DFT results

WTe2, sheet
functional: PBE
CBM depth below vacuum: 3.58 eV

BaTaO3 [Pm-3m]
functional: PBE
formation energy per atom: -2.86 eV atom⁻¹

TiReS4, sheet, +0.75% biaxial strain in its plane
functional: PBEsol
nearest-neighbor distance averaged over all atoms: 2.377 angstrom
vertical height h between the lowest and highest atoms: 3.063 angstrom
d_min(Ti–first shell): 2.385 angstrom
longest Ti–neighbour distance in the first coordination sphere: 2.457 angstrom

YAlO3 (yttrium orthoaluminate) [R-3c]
functional: MACE-MPA-0 (machine-learned potential)
cell volume per atom: 10.4 A^3/atom
experiment: YAlO3 (P63/mmc): volume = 12.34 Å³/atom (diffraction)